tetragonal YBa2Cu3O6, (101) surface, 7.4 Å slab / PW91 / workfunction 4.2 eV
trigonal Hf2ZrSe6 in P-3m1, trigonal, I(Se) center (site 1 of 3), 1 in every 24 substituted / r2SCAN (remark: doubtful: it includes the strain energy of another functional's geometry) / substitution energy E_sub 0.8 eV
trigonal HgZnSe2 in P3m1, trigonal, (11-20) surface, 8.3 Å slab / PBEsol / ionization potential 5.6 eV
NaCl-type MgTe, (110) surface, 8.4 Å slab / PBE0@PBE / computed minimum direct band gap 2.270 eV; vs expt.: bulk MgTe (F-43m): band gap 3.67 eV (2 K)